* ZnAu2SiS4 [Pmn21]: PBEsol mean electronic relative permittivity 8.498, long-wavelength refractive index (mean over directions) 2.915
* orthorhombic Au₂Cl₆Ra [No. 71]: PET-MAD-S 1.6 (machine-learned potential) formation energy -1.21 eV per atom
* trigonal Cl₃Cs₂K [No. 164]: PET-MAD-S 1.6 (machine-learned potential) volume 38.5 Å³ per atom
* trigonal Al₃Ga₂InSb₆ [No. 156], (112̄0) in-plane biaxial strain of -2%: PBEsol energy relative to the unstrained cell 7.754 meV/atom, mean in-plane stress, positive in tension -2.101 GPa
* orthorhombic AgCu₄Li₅ [No. 65], ε_[100] = -0.75%, uniaxial: HSE12 volume 14.3 Å³ per atom
* tetragonal HfIr [No. 123]: PBEsol formation energy -0.85 eV per atom; vs experimental value: HfIr (phase not stated): formation enthalpy -196.1 kJ/mol (crystal structure not reported)
* tetragonal HgK₂Te₂ [No. 139]: HSE06 onset of strong absorption (10 per μm) 3.647 eV, reflectance at 589 nm 13.13 %, refractive index at 589 nm 2.137, extinction coefficient at 589 nm 0.000, refractive index at 193 nm 1.681, extinction coefficient at 193 nm 0.908
* KAuS [Pnma]: PET-OMAD-S (machine-learned potential) (remark: without LO-TO splitting) highest zone-center phonon 339 cm⁻¹
* trigonal Hg₆S₂Se₃Te [No. 156]: PET-OMat-S (machine-learned potential) formation energy -0.15 eV per atom
* VTl2F4 [I4/mmm], +0.8% biaxial strain in the (001) plane: PBEsol density of states within about 0.2 eV of the Fermi level 0.486 states/eV per atom, spin polarisation near the Fermi level 75.31 %, largest spin moment on one atom 2.101 μB, energy relative to the unstrained cell 0.412 meV/atom, mean in-plane stress, positive in tension 0.566 GPa
* TiCo3Al2 [P4/mmm]: PET-OMat-S (machine-learned potential) bulk modulus 169 GPa
* Ga3Al2AsSb4 [Imm2]: PBEsol transverse speed of sound in a polycrystal 2.529 km/s, elastic Debye temperature 277.2 K
* hexagonal AlBr₂I [No. 194]: TPSS (remark: doubtful: it includes the strain energy of another functional's geometry) formation energy -0.43 eV per atom
* hexagonal GeSc₂Te [No. 194]: optPBE-vdW formation energy -1.08 eV per atom
* tetragonal ordered In₀.₈Al₀.₂Sb [No. 119], +1.5% shear, axes [110] and [001]: AM05 calculated band gap 0.00 eV
* FeRhCoSi [F-43m], +2% uniaxial strain along [001]: HSE12s volume 12.5 Å³ per atom
* Cd3ZnSe3Te [Pm], -0.8% biaxial strain in the (010) plane: PBEsol volume 27.8 Å³ per atom
* RbNa5H6 [P-62m]: LDA formation energy -0.21 eV per atom
* monoclinic NiTi [No. 11], +2.4% shear, axes [100] and [010]: r²SCAN (remark: without LO-TO splitting) highest zone-center phonon 259 cm⁻¹
* LiBeSb [P63mc]: r²SCAN lattice constant a 4.167 Å, lattice constant c 6.771 Å, density 4.491 g/cm³, mean distance to the nearest neighbour 2.555 Å; vs experimental value: a = 4.154, c = 6.739 Å (diffraction)
* tetragonal ordered In₀.₂Al₀.₈Sb [No. 82]: PET-OMAD-S (machine-learned potential) (remark: without LO-TO splitting) highest zone-center phonon 307 cm⁻¹
* rhombohedral CInTa₂ [No. 160]: PBEsol volume 15.2 Å³ per atom
* rhombohedral ordered Ba₀.₅Sr₀.₅F [No. 166]: HSE06 shear modulus (Hill average) 16.04 GPa, Young's modulus (Hill average) 41.68 GPa, elastic constant C11 56.91 GPa, elastic constant C12 25.89 GPa, elastic constant C13 21.17 GPa, elastic constant C33 60.75 GPa
* rhombohedral Ag₂Cl₆SnSr [No. 146]: PBE0 calculated band gap 5.02 eV